First-principles data

1. zircon-type ScPO4, +1.5% [110] uniaxial strain: PBEsol lattice constant a 6.607 Å, unit-cell edge length c 5.776 Å, D_calc 3.687 g/cm³, nearest-neighbor distance averaged over all atoms 1.648 Å, shortest center-to-vertex distance in the Sc coordination polyhedron 2.161 Å, maximum first-shell bond length around scandium 2.247 Å; vs expt.: unstrained ScPO4 (I41/amd): a = 6.573, c = 5.792 Å (powder X-ray diffraction); unstrained ScPO4 (tetragonal, I41/amd): density = 3.7 g/cm³
2. Al2AsSb (P-4m2), +1% biaxial strain in the (001) plane: revPBE volume per atom 27.6 A^3/atom